monoclinic V2CoSe4 (C2/m, monoclinic) was studied in GGA-PBEsol, where its V/N equals 16.0 Å^3/atom.
Within GGA-PBEsol, a neutral Cd-site vacancy (site 4 of 4) in rhombohedral Cd6SSe5 (R3, rhombohedral) (24-atom cell) (remark: doubtful: the moment doesn't fit the electron count, so bands are partly filled on this k-mesh) is found to have a total spin magnetic moment of the cell of 1.026 μ_B and a largest atomic spin magnetic moment of 0.125 μ_B.
Within LDA, the (11-20) surface of SrCaBr4 (R-3m) (5.2 Å film) is found to have a surface energy per unit area of 0.31 J m⁻².
A vanadium dopant on a Ti site in orthorhombic ordered Hf0.5Ti0.5Si (Pmc21, orthorhombic) (1 in 8) was studied in r2SCAN+rVV10, where its average DOS within approximately ±0.4 eV of the Fermi level equals 0.352 states/eV per atom.
Within GGA-PBE, orthorhombic Au2NaKS2 (Amm2, orthorhombic) is found to have a B_0 of 11 GPa.
Within PET-MAD-S 1.6 (machine-learned potential), neutral Ta on the Ti site in hexagonal AlTaTiC (P63mc, hexagonal) (32-atom cell, from the pure elements) is found to have an energy of formation of 0.47 eV.
Within LDA, rhombohedral ordered AlAs0.5Sb0.5 (R3m, rhombohedral) is found to have a theoretical VBM–CBM gap of 0.51 eV.
An isolated sheet of rhombohedral GeSb2Se2Te2 (R3m, rhombohedral) (1 layer) was studied in HSEsol (remark: doubtful), where its electron affinity (EA) equals 4.79 eV.
Within GGA-PBEsol, orthorhombic Zn2MgO3 (Cmc21, orthorhombic) is found to have a V/N of 11.9 Å^3/atom.
Within r²SCAN, tetragonal Ru2YSi2 (I4/mmm, tetragonal) is found to have a lattice parameter a of 4.167 Å, a c of 9.534 Å, a volumetric mass density of 6.965 g/cm³, an average distance from each atom to its closest neighbor of 2.525 Å and a shortest interatomic contact of 2.364 Å. As measured, it has a = 4.158, c = 9.546 Å (ThCr2Si2-type body-centered tetragonal, quoted experimental structure).
Within GGA-PBEsol, the (0001) surface of hexagonal lanthanum(III) oxide (P-3m1, trigonal) (12.1 Å film) is found to have an electron affinity (EA) of 1.54 eV. As measured, La2O3 (P-3m1) has an electron affinity of 1.9 eV.
rhombohedral Co3FeSi4 (R3, rhombohedral) was studied in GGA-PBEsol, where its largest atomic spin magnetic moment equals 0.368 μ_B.